First-principles data

AM05 run on Al₄CdAs₄Te in R3m, No. 160 finished: theoretical bandgap energy = 0.76 eV
vdW-DF2 run on lanthanum copper oxytelluride in P4/nmm, No. 129 finished: lowest optical-branch frequency at the BZ center (negative for an imaginary mode) = -27.81 cm^-1
DFT (r2SCAN) run on Al2In2PAsSb2 in Fmm2 (remark: doubtful) finished: electron effective mass m* = 0.10 mₑ
DFT (LDA) run on IrB in P-6m2 finished: DOS within ~0.2 eV of EF = 0.398 states/eV per atom, Fermi-surface average of vF = 4.443 10⁵ m/s, ΔE relative to P4/nmm = -15.13 meV/atom
SevenNet-l3i5+D3(BJ) (machine-learned potential) run on Ga₄NAs₂Sb in I-4, No. 82 finished: formation enthalpy = -0.11 eV/atom
DFT (r2SCAN) run on MoY₃O₆ in R-3, No. 148 finished: net magnetic moment μ = 0.30 μB/atom
LAK run on Ga3N2As in Imm2 finished: theoretical bandgap energy = 0.00 eV
DFT-PBEsol run on LaZn4Si3 in P4/mmm finished: DOS within ~0.2 eV of EF = 0.237 states/eV per atom, Voigt–Reuss–Hill shear modulus = 51.59 GPa, Young's modulus (Voigt–Reuss–Hill average) = 129.9 GPa, single-crystal elastic constant C11 = 136.8 GPa, single-crystal elastic constant C12 = 68.50 GPa, single-crystal elastic constant C13 = 59.19 GPa
hybrid DFT (HSE06) run on Y3FeZn2 in P4/mmm (remark: doubtful: the cell isn't fully relaxed) finished: lowest optical-branch frequency at the BZ center (negative for an imaginary mode) = 75.25 cm^-1
DFT (LDA) run on SnAg₂CaSe₄ in I-4, No. 82 finished: theoretical bandgap energy = 0.47 eV
DFT-PBEsol run on SnAg₂BeTe₄ in I-42m, No. 121 finished: Debye temperature ΘD from the average sound velocity = 176.8 K
PET-OMAD-S (machine-learned potential) run on CsCl₂ in C2/m, No. 12 finished: volume = 36.8 Å³ per atom
EV93 run on Ag₂MgSiSe₄ in I-4, No. 82 finished: directionally averaged hole effective mass (harmonic mean) = 1.096 mₑ
rev-vdW-DF2 run on Hf2SiS6 in P-31m finished: volume = 21.3 Å³ per atom
DFT (r2SCAN) run on 3R-CuLaO₂ finished: ε(0) = 12.3
DFT-PBEsol run on Ir2AgAuSn8 in I4/mmm, +2.25% shear strain between [001] and [100] (remark: without LO-TO splitting) finished: highest optical phonon frequency at Γ = 169 cm^-1
hybrid DFT (HSE06) run on RbNiAsF6 in P3, on the lattice of RbNiSbF6 (remark: without LO-TO splitting) finished: highest optical phonon frequency at Γ = 537 cm^-1
DFT-PBEsol run on CuMgKSe₂ in P2/c, No. 13 finished: Debye temperature ΘD from the average sound velocity = 168.0 K
DFT (r2SCAN) run on AuLa₂LiO₂Se₂ in P-4m2, No. 115 finished: lowest optical-branch frequency at the BZ center (negative for an imaginary mode) = 18.90 cm^-1, average ε∞ = 6.844, n_avg (long-wavelength limit, mean over directions) = 2.616
SCAN run on InScY₂N₄ in P4mm, No. 99, -1% (001) biaxial strain finished: volume = 13.2 Å³ per atom
DFT (r2SCAN) run on HfO2 in Pca21, -1% biaxial strain in the (100) plane finished: volume = 11.0 Å³ per atom [experiment: unstrained HfO2 (P21/c): volume = 11.53 Å³/atom (diffraction)]
HSE12 run on AlCuNiPd in I-4m2, No. 119 finished: DOS within ~0.2 eV of EF = 0.185 states/eV per atom, Fermi-surface average of vF = 12.28 10⁵ m/s
DFT-PBEsol run on WHfO₅ in Amm2, No. 38 finished: volume = 14.0 Å³ per atom
hybrid DFT (HSE06) run on VNb₄Ge in Amm2, No. 38 finished: DOS within ~0.4 eV of EF = 0.679 states/eV per atom, ω_max(Γ) of the simulation cell = 265.5 cm^-1
hybrid DFT (HSE06) run on CuNiSb₂ in P-3m1, No. 164, +1% (11-20) biaxial strain finished: DOS within ~0.2 eV of EF = 0.277 states/eV per atom, Fermi-surface average of vF = 9.412 10⁵ m/s, energy difference ΔE with respect to the unstrained lattice = 1.685 meV/atom, average in-plane stress (σxx + σyy)/2 (tensile > 0) = 1.417 GPa
DFT (r2SCAN) run on Zn₃Pd₂Sc in P4mm, No. 99 finished: DOS within ~0.4 eV of EF = 0.402 states/eV per atom
GAM run on CuPtW in P4/nmm, No. 129 finished: formation enthalpy = -0.08 eV/atom
r2SCAN+D4 run on Na3BaCa2P2Sb in Amm2 finished: volume = 26.3 Å³ per atom
hybrid DFT (HSE06) run on Ru3Zn in P4/mmm (remark: without LO-TO splitting) finished: highest optical phonon frequency at Γ = 230 cm^-1
hybrid DFT (HSE06) run on Pd₃CaB in P4mm, No. 99, +4.5% shear deformation between [001] and [110] finished: theoretical bandgap energy = 0.00 eV
AM05 run on Ga₂V₂Y in I4/mmm, No. 139, at 5 GPa finished: DOS within ~0.2 eV of EF = 0.937 states/eV per atom
HLE16 run on HgCaCl₂ in R-3m, No. 166, +3.38% shear deformation between [0001] and [11-20] finished: average ε∞ = 2.589, n_avg (long-wavelength limit, mean over directions) = 1.609